First-principles data

CsSn4As3 (P4/mmm); PET-MAD-S 1.6 (machine-learned potential) (remark: doubtful: it relaxed to a cell whose proportions differ from the given one's by over 8%; without LO-TO splitting); highest zone-center phonon frequency 166 cm⁻¹
fluorite-type scandium(II) hydride (Fm-3m), (001) biaxial strain, ε = +3%; r2SCAN (remark: without LO-TO splitting); highest zone-center phonon frequency 1206 cm⁻¹
ordered Ga0.5Al0.5Sb (P-4m2); r2SCAN (remark: without LO-TO splitting); highest zone-center phonon frequency 328 cm⁻¹
AlB3N4 (Imm2), at 4.5 GPa; PBE+D3(BJ) (remark: without LO-TO splitting); highest zone-center phonon frequency 1546 cm⁻¹
Mg3Hg5S7Se (P3m1); MACE-MPA-0 (machine-learned potential) (remark: without LO-TO splitting); highest zone-center phonon frequency 339 cm⁻¹
low quartz (silicon(IV) oxide), [1-100] axis strained uniaxially by +1%; non-SCC DFTB (tight binding) (remark: without LO-TO splitting); highest zone-center phonon frequency 1182 cm⁻¹ [observed: unstrained SiO2 (P3221): highest zone-centre phonon = 1157 cm⁻¹ (1.5 K, infrared reflectivity fit)]
LaYGa2O6 (P3m1); MACE-MPA-0 (machine-learned potential) (remark: without LO-TO splitting); highest zone-center phonon frequency 561 cm⁻¹
MgTiO3 (Pm-3m); MACE-MPA-0+D3(BJ) (machine-learned potential) (remark: without LO-TO splitting); highest zone-center phonon frequency 643 cm⁻¹ [observed: MgTiO3 (R-3): highest zone-centre phonon = 714 cm⁻¹ (powder, 293 K, Raman spectroscopy)]